PET-MAD-S 1.6 (machine-learned potential) predicts that LaIrAg (space group Imma, No. 74) (remark: without LO-TO splitting) has a highest zone-center phonon of 239 cm-1.
HSE predicts that MgZn2O3 (space group P3m1) (+1.2% uniaxial strain along [11-20]) has a theoretical band gap of 2.8 eV. Experimentally, MgZn2O3 (alloy, P63mc) has a band gap of 3.99 eV (film, optical transmission).
HSEsol gives LiZrCoSi (space group F-43m, No. 216) (in the LiZrIrSi lattice) a theoretical band gap of 1.6 eV.
PET-OMat-S (machine-learned potential) predicts that Gd3In5O12 (space group Ia-3d) has a volume of 14 Å³/atom.